Calculated properties

crystal, space group, case, method, remark, magnetic moment [Bohr magnetons per atom], observed
Cs2VI3F, "Immm, no. 71", -, LDA+U, -, 0.43, -
BaInFeF6, "P3m1, no. 156", -, r2SCAN+rVV10, -, 0.56, -
CoNi, "Pm-3m, no. 221", -, PBEsol, -, 1.13, "Co0.5Ni0.5 (alloy, fcc, Fm-3m): saturation moment per atom = 1.173 μB (298 K)"
Zr2VAl3, R-3m, -2.4% uniaxial strain along [0001], MS2, -, 0.21, -
europium dicarbide (EuC2), "I4/mmm, no. 139", (001) in-plane biaxial strain of +3%, r2SCAN, -, 2.29, "unstrained EuC2 (C2/c): saturation moment per atom = 2.233 μB (ceramic, 2.5 K, vibrating sample magnetometry up to 14 T)"
ZrNi3Si2, "P6/mmm, no. 191", -, LDA (VWN), -, 0.00, -
Ba2LaRuO6, "P-1, no. 2", at 8 GPa, r2SCAN, not the ground state, 0.30, -
MgVI4, R-3m, +2.4% uniaxial strain along [11-20], r2SCAN+rVV10, -, 0.50, -
PtNi2Co3, "P4/mmm, no. 123", with the lattice vectors of PtNi2Al3, BEEF-vdW, -, 1.20, -
RbCrS2, "R3m, no. 160", -, PBEsol0, -, 0.75, -
BaSrNi2O6, "Fm-3m, no. 225", -, r2SCAN, doubtful, 0.28, -
FePdCu2, "P4mm, no. 99", -, PBEsol, -, 0.73, -
MnO, Cmc21, -, TASK, -, 0.00, -
Co4Zn, "I4/m, no. 87", -, r2SCAN+SOC, -, 1.38, -
Rh3Co, "Pm-3m, no. 221", -, optB86b-vdW, -, 0.67, -
MoN2F4, "P-1, no. 2", at 1 GPa, rVV10, -, 0.29, -
Mn2CoAl, "F-43m, no. 216", "uniaxially strained by +1% along [001], zero transverse strain", mBJ, -, 1.97, "unstrained Mn2CoAl (F-43m): saturation moment per atom = 0.4825 μB (polycrystal, spontaneous magnetisation from isotherms at 2 K up to 10 T)"
FeIr7, Fm-3m, at 20 GPa, PBEsol, not the ground state, 0.14, -
Heusler TiCo2Al, -, (001) in-plane biaxial strain of +1.2%, PBEsol, -, 0.24, "unstrained TiCo2Al (L2_1 Heusler, Fm-3m): saturation moment per atom = 0.185 μB"
Co2LiSn, "Fm-3m, no. 225", with the lattice vectors of Co2FeSn, HSE06, -, 0.90, -
CoPd7, "Fm-3m, no. 225", -, LDA, doubtful, 0.52, -
V3In, "Pm-3n, no. 223", -, HSE06, -, 0.51, -
FrRuCl6, R-3, -, PBEsol+SOC, not the ground state, 0.37, -
copper chromium diselenide (CuCrSe2), "R3m, no. 160", at 10 GPa, r2SCAN, -, 0.75, -
CuSnF6, "P-1, no. 2", -, r2SCAN, -, 0.12, -
TiTe3, P4/mmm, -, r2SCAN, -, 0.49, -
CoGa2Se4, "I-42m, no. 121", (001) in-plane biaxial strain of -1.5%, r2SCAN+rVV10, -, 0.00, -
VCrIr3Co3, P-6m2, -, LAK, "doubtful: the cells may be in different spin or electronic states, so their differences needn't come from the stated change", 0.94, -
NiCo2Cd3, P4/mmm, on the lattice of NiCo2Al3, PBEsol, -, 0.07, -
MnCu2SnTe3Se, "Cm, no. 8", -, HSE06, -, 0.62, -
CoNiZn2, "P4/mmm, no. 123", -, PBEsol, -, 0.24, -
Sr2FeNbO6, Fm-3m, -, WC, "not the ground state; doubtful: the run may have ended in a false, metastable or unconverged electronic or spin state", 0.15, -